First-principles data

Q: What does HSE06@PBE give for Ag2Si2O5 in P2?
A: The calculated band gap is 2.74 eV.

Task: estimate the PBE result for BaPbZr2O6 in Pmm2 (uniaxial strain ∥ [100]: -3.6%).
Answer: energy relative to the unstrained cell 12.75 meV/atom and uniaxial stress, positive in tension -7.119 GPa

Q: What does PBE give for Si4C3Ge in P3m1 (at 4.5 GPa)?
A: The density of states within about 0.2 eV of the Fermi level is 0.222 states/eV per atom.

Q: What does PBE+D3(BJ) give for BiScSTe2 in R3m (remark: doubtful: the gap is so narrow that the bands may be inverted)?
A: The hole mass (harmonic mean over directions) is 0.130 m_e.

Q: What does optB88-vdW give for costibite (cobalt antimony sulfide) ((100) plane strained biaxially by -3%)?
A: The energy relative to the unstrained cell is 24.58 meV/atom and the mean in-plane stress, positive in tension is -7.885 GPa.

Task: estimate the GLLB-SC result for K2AgBi in Cmcm (uniaxial strain ∥ [100]: +1.5%) (remark: doubtful).
Answer: hole mass (harmonic mean over directions) 1.708 m_e

Task: estimate the rVV10 result for Bi8Se9 in R-3m (at the lattice parameters of Bi8Te9).
Answer: density of states within about 0.4 eV of the Fermi level 0.182 states/eV per atom

Task: estimate the PBE+D3(BJ) result for delafossite copper aluminum oxide in R-3m.
Answer: calculated band gap 1.89 eV

Q: What does HSE06@PBE give for SbF3 in Pnma?
A: The calculated smallest direct gap is 6.250 eV.

Task: estimate the PBEsol result for Pt3CoGeSi3 in Pm ((001) biaxial strain, ε∥ = -1.5%, ε⊥ = 0).
Answer: density of states within about 0.2 eV of the Fermi level 0.270 states/eV per atom, energy relative to the unstrained cell 9.686 meV/atom and mean in-plane stress, positive in tension -7.376 GPa

Task: estimate the PBEsol result for Sr2ZrSnO6 in I4/m ((110) plane strained biaxially by -2%) (remark: doubtful).
Answer: hole mass (harmonic mean over directions) 2.200 m_e

Q: What does r²SCAN+D3(BJ) give for bismuth monoiodide (BiI) in P63/mmc?
A: The density is 6.054 g/cm³, the mean distance to the nearest neighbour is 3.220 Å, the lattice constant a is 5.748 Å, the lattice constant c is 6.440 Å and the shortest distance from Bi to another atom is 3.220 Å.

Task: estimate the SevenNet-0 (machine-learned potential) result for K2Pb2Si2O7 in P-3.
Answer: volume 17.2 Å³ per atom

Q: What does PET-MAD-S 1.6+D3(BJ) (machine-learned potential) give for ScAuF4 in R-3m?
A: The elastic constant C11 is 128.7 GPa, the elastic constant C12 is 109.4 GPa, the elastic constant C13 is 83.06 GPa, the elastic constant C33 is 151.7 GPa and the elastic constant C44 is -88.15 GPa.

Q: What does PBE give for CrNbS4 in P-6m2 (-0.5% biaxial strain in the (0001) plane) (remark: doubtful)?
A: The density of states within about 0.2 eV of the Fermi level is 0.459 states/eV per atom.

Q: What does PET-MAD-S 1.6 (machine-learned potential) give for Be2Cd2SeTe3 in R3m?
A: The volume is 27.0 Å³ per atom.

Task: estimate the PBE+D3(BJ) result for InGaTe2 in R3m.
Answer: density 5.625 g/cm³, mean distance to the nearest neighbour 2.697 Å, lattice constant a 4.197 Å, lattice constant c 25.54 Å and mean distance from the Te site to its 3 nearest neighbours 2.775 Å

Q: What does PBEsol give for GaAlN2 in Cm ((100) plane strained biaxially by -2%)?
A: The volume is 10.6 Å³ per atom.

Q: What does PBEsol give for Cs2SnI6 in Fm-3m (remark: doubtful)?
A: The shear modulus (Hill average) is 3.53 GPa, the Young's modulus (Hill average) is 9.60 GPa, the elastic constant C11 is 12.71 GPa, the elastic constant C12 is 10.82 GPa, the elastic constant C44 is 7.80 GPa and the Poisson's ratio (Hill average) is 0.360.

Task: estimate the PBEsol result for Fe2Co3Au3 in P-4m2 (on the lattice of Fe2Co3Cu3) (remark: doubtful: the k-mesh, or the interpolation on it, may be too coarse).
Answer: density of states within about 0.2 eV of the Fermi level 0.767 states/eV per atom and spin polarisation near the Fermi level -63.81 %

Task: estimate the LDA result for a two-dimensional crystal of ZrTiSn2S8 (+1.5% equibiaxial in-plane strain).
Answer: work function 6.61 eV

Task: estimate the r2SCAN result for TiWCoAl5 in P4/mmm.
Answer: density of states within about 0.2 eV of the Fermi level 0.586 states/eV per atom

Task: estimate the PET-OMat-S (machine-learned potential) result for wurtzite gallium antimonide.
Answer: elastic constant C44 23.52 GPa, Poisson's ratio (Hill average) 0.241, Vickers hardness (empirical estimate) 4.115 GPa, longitudinal speed of sound in a polycrystal 3.885 km/s, transverse speed of sound in a polycrystal 2.269 km/s and elastic Debye temperature 241.0 K
As measured, GaSb (F-43m) has a Knoop hardness of 4.41 GPa, a longitudinal speed of sound of 4.26 km/s (298 K) and a transverse speed of sound of 2.52 km/s. As measured, GaSb (ZnS type, F-43m) has a Debye temperature of 270 K. As measured, GaSb (sphalerite, F-43m) has a Poisson's ratio of 0.3.

Task: estimate the PET-OMat-S (machine-learned potential) result for SnCSi14 in P-42m.
Answer: lowest optical phonon at the zone centre (negative if imaginary) 84.40 cm⁻¹